Computed values

PbHgI4 (space group #166) / PBE+D3(BJ) / lowest optical phonon frequency at Γ (imaginary shown as negative): 14.77 1/cm
hexagonal-diamond Ge (space group P63/mmc) / GFN1-xTB (tight binding) (remark: without LO-TO splitting) / maximum zone-center phonon frequency (no LO-TO splitting): 232 1/cm; vs experimental value: highest zone-centre phonon = 299 cm⁻¹ (4-layer polytype, powder, Raman)
Ni3In2Bi2 (space group #12), +4.5% biaxial strain in the (100) plane / CHGNet 0.3.0 (machine-learned potential) / volume: 20.2 Å³ per atom
silver monochloride (space group #186) / HSE06@PBE / computed direct gap Eg,dir: 2.612 eV; vs experimental value: AgCl (phase not stated): smallest direct gap = 5.46 eV (4.2 K, exciton peak plus binding energy, optical absorption)
Sr2HfTiO6 (space group P4/mbm) / GGA-PBEsol (remark: doubtful) / electron band mass: 0.64 m₀
MgAs2O6 (space group #136) / GGA-PBEsol / elastic stiffness constant C13: 120.6 GPa / elastic stiffness constant C33: 461.7 GPa / elastic stiffness constant C44: 122.3 GPa / Poisson's ratio (Hill): 0.266
cubic titanium(IV) oxide (space group #225) / PET-OMAD-S (machine-learned potential) / total-energy difference E − E_Pbcn: 235.8 meV/atom
ordered Mg0.5Zn0.5O (space group #156), -2.25% uniaxial strain along [11-20] / PET-OMAD-S (machine-learned potential) / E(ε) − E(0): 2.295 meV/atom / uniaxial stress (tension positive): -2.804 GPa